Simulation summary

According to r2SCAN+rVV10, 2H-TaS2 (space group P63/mmc) (remark: the magnetic order is undecided) has a highest magnetic moment on any atom of 0.30 Bohr magnetons and an abs(P(EF)) of 52 %.
According to r2SCAN, SrAl2GeO6 (space group Cmcm) (temperature: 300) has a proportion of heat-carrying phonon scattering due to four-phonon interactions in an r2SCAN BTE calculation at 300 K of 3 % and a Λ50 at 300 K (phonon BTE, r2SCAN) of 30.7 nm.
At the optB86b-vdW level, vacancy-ordered double perovskite Br6PdRb2 (space group Fm-3m) shows a calculated band gap of 0.35 eV.
According to r2SCAN, Rb2UZrO6 (space group P4mm) has a calculated band gap of 2.06 eV.
At the PBE level, LiTi2In2 (space group I4/mmm) shows a net spin moment of 0.00 μ_B/atom.
According to PBEsol, Ca4Sb3 (space group I-43d) has a PBEsol orientation-averaged coefficient of linear thermal expansion α at 300 K in the full quasiharmonic approximation of 19.5 10⁻⁶/K and a magnitude ratio of negative to positive mode contributions to the CTE at 300 K (PBEsol) of 0.0 %.
According to PBEsol, orthorhombic Ca2CdPt2 (space group Immm) has a ratio of the resistivity along the least conductive direction to that along the most conductive of 1.59, a ρph(300 K) along the most conductive axis of 8.61 μΩ-cm, a resistivity of a square wire of width 8 nm at 300 K of 19.2 μΩ-cm, an electron momentum relaxation time at 300 K (Drude model) of 18.3 fs, a ħω_p (PBEsol) of 5.00 eV and an electron-phonon resistivity at 77 K in the Ziman approximation of 2.11 μΩ-cm.
At the r2SCAN level, Na2C2O4 (space group Fddd) shows a theoretical density of 2.26 g/cm³, an E_hull (compound itself excluded from the hull) of 39 meV/atom and an E_coh of 5.22 eV atom⁻¹.
At the r2SCAN+rVV10 level, ZrTiSe4 (space group Imma) shows a calculated band gap of 0.00 eV.
According to r2SCAN+rVV10, tetragonal O2Rb2Zn (space group I4/mmm) has a mean atomic volume of 22.4 Å³ per atom. Experiment gives O2Rb2Zn (P21/c) a volume of 21.15 Å³/atom (diffraction).
At the r2SCAN+rVV10 level, rhombohedral Ag3K3P2 (space group R-3m) shows a calculated band gap of 1.34 eV.
According to r2SCAN, rhombohedral ClNaO3 (space group R3) has a net spin moment of 0.00 μ_B/atom.
According to r2SCAN, trigonal Y3PaC2H4 (space group P-3m1) (remark: metallic, and in good metals electrons carry most of the heat) has a Debye average elastic wave velocity (vm) of 3.75 km s⁻¹, a maximum speed of sound in any direction of 6.05 km s⁻¹, a slowest speed of sound in any crystal direction of 3.13 km s⁻¹, a Zac (polycrystalline) of 37.1 MRayl and a minimum lattice thermal conductivity at 300 K (Cahill model) of 1.06 W/m-K.
At the r2SCAN level, orthorhombic Mn2S4Sn (space group Cmmm) shows a highest magnetic moment on any atom of 4.33 Bohr magnetons, a saturation magnetic polarisation Js of 0.00 T and a magnetic energy difference ΔE = E_other − EFM (lowest-energy other order) of -94 meV per magnetic atom.
At the r2SCAN+rVV10 level, HgPt2Te4 (space group Fd-3m) shows a calculated band gap of 0.00 eV.
At the r2SCAN level, YbYSn4 (space group Amm2) shows an electron-phonon resistivity at 300 K of 27.1 μΩ-cm.